BeMnO4Si in I-4, double counting: following, kelvin: 600 by PBEsol+DMFT at 600 K, paramagnetic -> paramagnetic DFT+DMFT gap 5.6 eV, maximum persistent local magnetic moment along one axis in the paramagnetic state (DMFT) 4.9 μ_B, maximum root-mean-square z component of the instantaneous local moment in DMFT 4.88 μ_B
post-perovskite Mn2O3, double counting: following, kelvin: 600 by PBEsol+DMFT at 600 K, paramagnetic -> paramagnetic DFT+DMFT gap 2.5 eV, maximum persistent local magnetic moment along one axis in the paramagnetic state (DMFT) 4.8 μ_B, maximum root-mean-square z component of the instantaneous local moment in DMFT 4.82 μ_B; vs observed: Mn2O3 (ζ, perovskite, P-1): band gap = 0.45 eV (direct)
MnO3V in P-1, double counting: following, kelvin: 600 by PBEsol+DMFT at 600 K, paramagnetic -> paramagnetic DFT+DMFT gap 0.8 eV, maximum persistent local magnetic moment along one axis in the paramagnetic state (DMFT) 4.8 μ_B
CrLaO3 in R-3c, double counting: following, kelvin: 600 by PBEsol+DMFT at 600 K, paramagnetic -> paramagnetic DFT+DMFT gap 2.4 eV, maximum persistent local magnetic moment along one axis in the paramagnetic state (DMFT) 2.9 μ_B, maximum root-mean-square z component of the instantaneous local moment in DMFT 3.02 μ_B; vs observed: CrLaO3 (orthorhombic, Pnma): optical gap = 3.4 eV (optical measurement)
FeNbO8V2 in Imm2, double counting: following, kelvin: 600 by PBEsol+DMFT at 600 K, paramagnetic -> paramagnetic DFT+DMFT gap 0.3 eV, maximum persistent local magnetic moment along one axis in the paramagnetic state (DMFT) 4.6 μ_B, maximum root-mean-square z component of the instantaneous local moment in DMFT 4.67 μ_B
BeCoO4Si in I212121, double counting: following, kelvin: 600 by PBEsol+DMFT at 600 K, paramagnetic -> paramagnetic DFT+DMFT gap 4.8 eV, maximum persistent local magnetic moment along one axis in the paramagnetic state (DMFT) 2.9 μ_B, maximum root-mean-square z component of the instantaneous local moment in DMFT 2.90 μ_B
Ca2MnO6Sb in P-1, double counting: following, kelvin: 600 by PBEsol+DMFT at 600 K, paramagnetic -> paramagnetic DFT+DMFT gap 1.7 eV, maximum persistent local magnetic moment along one axis in the paramagnetic state (DMFT) 3.9 μ_B, maximum root-mean-square z component of the instantaneous local moment in DMFT 3.98 μ_B
Ca4MnO5 in C2/m, double counting: following, kelvin: 600 by PBEsol+DMFT at 600 K, paramagnetic -> paramagnetic DFT+DMFT gap 4.9 eV, maximum persistent local magnetic moment along one axis in the paramagnetic state (DMFT) 4.9 μ_B, maximum root-mean-square z component of the instantaneous local moment in DMFT 4.88 μ_B
Cl4Fe2O3Ru in Immm, double counting: following, kelvin: 600 by PBEsol+DMFT at 600 K, paramagnetic -> paramagnetic DFT+DMFT gap 0.0 eV, maximum persistent local magnetic moment along one axis in the paramagnetic state (DMFT) 4.7 μ_B, maximum root-mean-square z component of the instantaneous local moment in DMFT 4.75 μ_B
Ca3MnO4 in P2/c, double counting: following, kelvin: 600 by PBEsol+DMFT at 600 K, paramagnetic -> paramagnetic DFT+DMFT gap 4.9 eV, maximum persistent local magnetic moment along one axis in the paramagnetic state (DMFT) 4.9 μ_B, maximum root-mean-square z component of the instantaneous local moment in DMFT 4.88 μ_B
MnCr2O4 in Fd-3m, double counting: following, kelvin: 600 by PBEsol+DMFT at 600 K, paramagnetic -> paramagnetic DFT+DMFT gap 2.8 eV, maximum persistent local magnetic moment along one axis in the paramagnetic state (DMFT) 4.8 μ_B, maximum root-mean-square z component of the instantaneous local moment in DMFT 4.83 μ_B; vs observed: MnCr2O4 (Fd-3m): band gap = 2.5 eV (single crystal, 10 K, optical conductivity onset from reflectivity)
pyrite-type MnSe2 in Pa-3, double counting: following, kelvin: 600 by PBEsol+DMFT at 600 K, paramagnetic -> paramagnetic DFT+DMFT gap 1.3 eV, maximum persistent local magnetic moment along one axis in the paramagnetic state (DMFT) 4.7 μ_B, maximum root-mean-square z component of the instantaneous local moment in DMFT 4.77 μ_B
Mn2O(CO3) in Cc, double counting: following, kelvin: 600 by PBEsol+DMFT at 600 K, paramagnetic -> paramagnetic DFT+DMFT gap 4.2 eV, maximum persistent local magnetic moment along one axis in the paramagnetic state (DMFT) 4.9 μ_B, maximum root-mean-square z component of the instantaneous local moment in DMFT 4.87 μ_B
Sr2FeSnO6 in I4/m, double counting: following, kelvin: 600 by PBEsol+DMFT at 600 K, paramagnetic -> paramagnetic DFT+DMFT gap 0.5 eV, maximum persistent local magnetic moment along one axis in the paramagnetic state (DMFT) 3.9 μ_B, maximum root-mean-square z component of the instantaneous local moment in DMFT 3.98 μ_B
CrF3 in R-3c, double counting: following, kelvin: 600 by PBEsol+DMFT at 600 K, paramagnetic -> paramagnetic DFT+DMFT gap 3.8 eV, maximum persistent local magnetic moment along one axis in the paramagnetic state (DMFT) 2.9 μ_B, maximum root-mean-square z component of the instantaneous local moment in DMFT 3.02 μ_B
spinel ZnCr2S4 in Fd-3m, double counting: following, kelvin: 600 by PBEsol+DMFT at 600 K, paramagnetic -> paramagnetic DFT+DMFT gap 1.6 eV, maximum persistent local magnetic moment along one axis in the paramagnetic state (DMFT) 3.1 μ_B, maximum root-mean-square z component of the instantaneous local moment in DMFT 3.31 μ_B
CoLi2O4Si in I-4, double counting: following, kelvin: 600 by PBEsol+DMFT at 600 K, paramagnetic -> paramagnetic DFT+DMFT gap 5.2 eV, maximum persistent local magnetic moment along one axis in the paramagnetic state (DMFT) 2.9 μ_B, maximum root-mean-square z component of the instantaneous local moment in DMFT 2.89 μ_B
FeLi2O3 in C2/c, double counting: following, kelvin: 600 by PBEsol+DMFT at 600 K, paramagnetic -> paramagnetic DFT+DMFT gap 0.0 eV, maximum persistent local magnetic moment along one axis in the paramagnetic state (DMFT) 3.8 μ_B, maximum root-mean-square z component of the instantaneous local moment in DMFT 3.97 μ_B
BLiMnO3 in P-1, double counting: following, kelvin: 600 by PBEsol+DMFT at 600 K, paramagnetic -> paramagnetic DFT+DMFT gap 5.0 eV, maximum persistent local magnetic moment along one axis in the paramagnetic state (DMFT) 4.9 μ_B, maximum root-mean-square z component of the instantaneous local moment in DMFT 4.87 μ_B
Be2CoO3 in Cmc21, double counting: following, kelvin: 600 by PBEsol+DMFT at 600 K, paramagnetic -> paramagnetic DFT+DMFT gap 5.3 eV, maximum persistent local magnetic moment along one axis in the paramagnetic state (DMFT) 2.9 μ_B, maximum root-mean-square z component of the instantaneous local moment in DMFT 2.89 μ_B
Br3CoCs in P63/mmc, double counting: following, kelvin: 600 by PBEsol+DMFT at 600 K, paramagnetic -> paramagnetic DFT+DMFT gap 3.4 eV, maximum persistent local magnetic moment along one axis in the paramagnetic state (DMFT) 2.9 μ_B, maximum root-mean-square z component of the instantaneous local moment in DMFT 2.91 μ_B
CrCl in I-4m2, double counting: following, kelvin: 600 by PBEsol+DMFT at 600 K, paramagnetic -> paramagnetic DFT+DMFT gap 1.6 eV, maximum persistent local magnetic moment along one axis in the paramagnetic state (DMFT) 4.8 μ_B, maximum root-mean-square z component of the instantaneous local moment in DMFT 4.84 μ_B
CCrO3 in C2/c, double counting: following, kelvin: 600 by PBEsol+DMFT at 600 K, paramagnetic -> paramagnetic DFT+DMFT gap 2.5 eV, maximum persistent local magnetic moment along one axis in the paramagnetic state (DMFT) 3.9 μ_B, maximum root-mean-square z component of the instantaneous local moment in DMFT 3.96 μ_B
Br6MnNb in R-3, double counting: following, kelvin: 600 by PBEsol+DMFT at 600 K, paramagnetic -> paramagnetic DFT+DMFT gap 0.0 eV, maximum persistent local magnetic moment along one axis in the paramagnetic state (DMFT) 4.8 μ_B, maximum root-mean-square z component of the instantaneous local moment in DMFT 4.84 μ_B